First-principles data

Ga3AlAs4 [Cm], (010) surface, 6.1 Å film by DFT (PBE) → ionization energy 5.12 eV
In$_{5}$GaSe$_{4}$S$_{2}$ [Cm, #8], two-dimensional structure, thickness 1 layer by r2SCAN+D3(BJ) → ionization energy 6.28 eV
wurtzite AlP [P63mc], (11-20) surface, 11.7 Å film by DFT (PBE) → ionization energy 5.77 eV
barium lead tin fluoride BaPbSn$_{2}$F$_{8}$, neutral Vac$_{F}$ (site 3 of 4) in a sheet, simulation box of 24 atoms by DFT (PBE) (remark: doubtful) → ionization energy 2.98 eV
AlSb (aluminum antimonide), (110) surface plane, 10.8 Å thick film by DFT (r2SCAN) → ionization energy 5.07 eV; vs observed: ionisation energy 5.22 eV (single crystal, (110) face, 2e+17 carriers per cm³, 300 K, p-type, photoemission threshold)
TiS$_{2}$ (titanium disulfide) [I$\bar{4}$2d, #122], (110) surface plane, 5.7 Å thick film by DFT (PBE) → ionization energy 6.42 eV
tetradymite-type Bi2SeTe2 [R-3m], sheet, 3 layers by r2SCAN+D3(BJ) → ionization energy 5.28 eV
MnP$_{2}$GeSe$_{6}$, neutral Ge$_{P}$ in a sheet, simulation box of 30 atoms by hybrid DFT (HSE06) → ionization energy 5.87 eV
corundum-type In2O3 [R-3c], (0001) surface, 9.7 Å film by DFT (PBE) → ionization energy 6.57 eV; vs observed: In2O3 (Ia-3): ionisation energy 8.15 eV
GeBiSbTe4, sheet by optB88-vdW → ionization energy 5.25 eV
Bi$_{5}$SbTe$_{9}$, neutral Vac$_{Te}$ (site 5 of 9) in a sheet, simulation box of 30 atoms by rev-vdW-DF2 → ionization energy 5.09 eV
alpha-tin monosulfide(010) surface, 10.1 Å thick film by DFT (LDA) (remark: doubtful) → ionization energy 5.10 eV; vs observed: SnS (Pnma): ionisation energy 4.71 eV (single crystal, 300 K, XPS)
PdSeS [Pca21], (100) surface, 5.8 Å film by DFT (PBE) → ionization energy 5.32 eV
calcium zinc phosphide CaZn$_{2}$P$_{2}$ [P$\bar{3}$m1, #164], (11$\bar{2}$0) surface plane, 8.0 Å thick film by DFT (r2SCAN) → ionization energy 4.35 eV; vs observed: CaZn2P2 (P-3m1): ionisation energy 5 eV (powder, photoelectron yield spectroscopy)
Al$_{3}$InAsSb$_{3}$(11$\bar{2}$0) surface [R3m, #160], 4.3 Å thick film by rev-vdW-DF2 → ionization energy 4.36 eV
PbSi$_{2}$Ge$_{3}$(11$\bar{2}$0) surface [P3m1, #156], 8.3 Å thick film by DFT (PBE) → ionization energy 4.62 eV
MgCdCl4 [C2/m], sheet, 1 layer by PBE+D3 → ionization energy 7.90 eV
In$_{2}$S$_{3}$ (indium sulfide) [R$\bar{3}$c, #167], (0001) surface plane, 11.9 Å thick film by PBEsol+D3(BJ) → ionization energy 6.72 eV
chalcopyrite copper aluminum ditelluride(110) surface, 8.5 Å thick film by DFT (PBEsol) → ionization energy 5.05 eV
InBi [F-43m], (110) surface, 9.7 Å film by DFT (PBE) → ionization energy 4.15 eV
PbBr$_{2}$ (lead bromide), two-dimensional structure by DFT (r2SCAN) → ionization energy 7.28 eV
InGaSeTe [R3m, #160], two-dimensional structure, 2-layer slab by HSE06@PBE (remark: doubtful) → ionization energy 5.16 eV
Re$_{3}$Te$_{2}$Se$_{2}$Br [P$\bar{1}$, #2], two-dimensional structure, 2-layer slab by PBE+D3(BJ) → ionization energy 5.72 eV
rhombohedral bismuth selenide, two-dimensional structure, 3-layer slab by PBEsol+D3(BJ) → ionization energy 5.52 eV
Sb$_{2}$Se$_{3}$ (antimony selenide) [Pnma, #62], two-dimensional structure, 2-layer slab by DFT (LDA) → ionization energy 5.12 eV; vs observed: Sb2Se3 (orthorhombic, Pbnm setting, Pnma): ionisation energy 5.13 eV ((100) face, XPS valence band edge and secondary electron cut-off)
monoclinic hafnium oxide(001) surface [P2$_{1}$/c, #14], 10.6 Å thick film by HSE06@PBE → ionization energy 8.43 eV
clausthalite (lead selenide), (001) surface plane, 15.5 Å thick film by PBE0@PBE → ionization energy 5.17 eV
BiSbSe$_{3}$ [R3m, #160], two-dimensional structure, thickness 1 layer by DFT (LDA) (remark: doubtful) → ionization energy 5.83 eV
ordered GeSe$_{0.5}$S$_{0.5}$, two-dimensional structure by hybrid DFT (HSE06) → ionization energy 4.99 eV
silicon-III(110) surface, slab thickness 9.3 Å, H-passivated by DFT (r2SCAN) → ionization energy 4.67 eV
GaAl$_{2}$As$_{2}$Sb(11$\bar{2}$0) surface [P3m1, #156], 4.1 Å thick film by DFT (PBEsol) → ionization energy 5.35 eV
WMoTe4 [Cm], sheet, 3 layers by PBE+D3(BJ) (remark: doubtful) → ionization energy 4.69 eV